At the OFR2 level, trigonal CsHgGaF6 (space group P312) (remark: doubtful) shows a harmonic average of the effective mass of holes over crystal directions of 7.449 mₑ. At the MACE-MPA-0 (machine-learned potential) level, rhombohedral Ba2PdS (space group R-3m) (on the lattice of Ba2PdSe) shows a C44 of 15.16 GPa, a ν (Hill average) of 0.264, an isotropic aggregate VP of 3.162 km/s, a transverse elastic wave velocity in the polycrystal of 1.790 km/s and a Debye temperature from elastic constants of 178.8 K. According to HISS, cubic CrGa (space group Fd-3m) has a V/N of 16.1 Å^3/atom. When CrGa (R-3m) is measured, the volume is 13.78 Å³/atom (diffraction). According to HSE06, tetragonal FeAlO4 (space group I41md) (remark: doubtful) has a computed energy band gap of 0.63 eV. According to PBEsol, trigonal Sc6AsN5 (space group P31m) has a V/N of 15.4 Å^3/atom. According to LDA, MgCd5SeTe5 (space group P3m1) has a ΔEf of -0.44 eV atom⁻¹. According to PBE0@PBE, trigonal GeBi2Sb2Se7 (space group P3m1) has a computed energy band gap of 1.01 eV. According to r2SCAN, Mg2Al3GaTe8 (space group C2) has a V/N of 32.9 Å^3/atom. At the PBEsol level, a 2D sheet of tin dioxide shows an electron affinity χ of 5.70 eV. At the BLYP level, orthorhombic Zr2WGe6 (space group C222) shows a ΔEf of -0.08 eV atom⁻¹. At the HSEsol level, tetragonal Cu2InGaS4 (space group I-42m) (at 3 GPa) shows a computed direct gap Eg,dir of 1.510 eV. At the PBEsol level, tetragonal Ru4PtGa5 (space group P4/mmm) shows a C33 of 324.3 GPa, a C44 of 92.15 GPa, a ν (Hill average) of 0.334, an isotropic aggregate VP of 5.338 km/s, a transverse elastic wave velocity in the polycrystal of 2.663 km/s and a Debye temperature from elastic constants of 372.9 K. According to rVV10, monoclinic C3H3IN2O3 (space group P21/m) has a min. optical phonon freq. at Γ (imag. as negative) of 35.40 1/cm. According to r2SCAN, tetragonal NiPdAuZn3 (space group I4/mmm) (+0.75% biaxial strain in the (110) plane) has a cell length a of 3.960 angstrom, a cell parameter along the c axis of 21.09 angstrom, a theoretical density of 11.21 g/cm3, a mean nearest-neighbour distance of 2.600 angstrom, a d_min(Zn–first shell) of 2.494 angstrom and a maximum first-shell bond length around zinc of 3.033 angstrom. According to HSE06, trigonal In2TiF6 (space group P-3m1) (+0.8% uniaxial strain along [1-100]) has a computed energy band gap of 3.97 eV. At the r2SCAN level, rhombohedral MoFeIrSi (space group R3m) shows a ΔEf of -0.31 eV atom⁻¹. At the PBEsol+DMFT level, Mo2VReS8 (space group Imm2) shows a maximum long-time d-shell magnetic moment in the paramagnetic phase of 0.052 μB and a largest instantaneous d-electron local moment of 1.781 μB. At the SOGGA level, tetragonal Zr2PdSi2 (space group P4/mbm) (remark: doubtful: the average over energy may be far from the value at the Fermi level itself, and can even change the other way) shows a D(E) averaged from about 0.2 eV below to about 0.2 eV above EF of 0.400 states/eV per atom. At the PBEsol+DMFT level, orthorhombic Fe2CoPt3 (space group Cmmm) shows a maximum long-time d-shell magnetic moment in the paramagnetic phase of 2.746 μB and a largest instantaneous d-electron local moment of 2.927 μB. According to SevenNet-0 (machine-learned potential), tetragonal potassium tetrafluoroaurate (space group P4/mmm) has a V/N of 20.5 Å^3/atom. When KAuF4 (I4/mcm) is measured, the volume is 17.01 Å³/atom (diffraction). At the PBEsol level, Mg2Hg3Se5 (space group I-4m2) shows a C33 of 56.32 GPa, a C44 of 20.93 GPa, a median photon energy hν for optical transitions of 3.459 eV, a ν (Hill average) of 0.367, an isotropic aggregate VP of 3.315 km/s and a transverse elastic wave velocity in the polycrystal of 1.518 km/s. At the evGW0@r2SCAN level, rhombohedral MgCd3S4 (space group R3m) shows a computed energy band gap of 2.67 eV. At the PBEsol level, Sc2Hf3Fe (space group P63/mmc) shows a theoretical density of 9.352 g/cm3, a mean nearest-neighbour distance of 2.663 angstrom, a cell length a of 6.001 angstrom, a cell parameter along the c axis of 7.757 angstrom and an average distance from the Hf site to its 6 nearest neighbors of 2.849 angstrom. According to PBEsol, tetragonal PdIn2F5 (space group P4/mmm) has a ΔEf of -1.42 eV atom⁻¹. According to TM, FeSb2O6 (space group P42/mnm) (remark: doubtful: it includes the strain energy of another functional's geometry) has a ΔEf of -1.54 eV atom⁻¹. According to HSE06, tetragonal magnesium orthogermanate (space group I-42d) (-3% biaxial strain in the (001) plane) has a computed energy band gap of 5.19 eV. In the lab, Mg2GeO4 (spinel, Fd-3m) shows an optical gap of 5.1 eV (film, spectroscopic ellipsometry). At the rVV10 level, triclinic C5H9NO3S (space group P1) (at 1.5 GPa) shows a min. optical phonon freq. at Γ (imag. as negative) of 83.94 1/cm. According to PBEsol+DMFT, SmCo3B2 (space group P6/mmm) (-3.6% uniaxial strain along [0001]) has a maximum long-time d-shell magnetic moment in the paramagnetic phase of 0.175 μB, a largest instantaneous d-electron local moment of 1.411 μB and a quasiparticle mass enhancement 1/Z of 1.328. According to PBEsol, monoclinic VWO5 (space group Cm) has a D(E) averaged from about 0.2 eV below to about 0.2 eV above EF of 0.322 states/eV per atom, a spin polarization near the Fermi level of 86.41 % and a largest local magnetic moment (spin contribution) of 0.699 μB. According to PBEsol, PdNi5 (space group P-62m) has a V/N of 11.2 Å^3/atom. At the r2SCAN level, SrMg2Te3 (space group P-3m1) shows a me* of 0.29 mₑ. At the PBEsol level, orthorhombic SrRuS3 (space group Pnma) shows a D(E) averaged from about 0.4 eV below to about 0.4 eV above EF of 0.900 states/eV per atom, a spin polarization near the Fermi level of -2.18 % and a largest local magnetic moment (spin contribution) of 0.347 μB.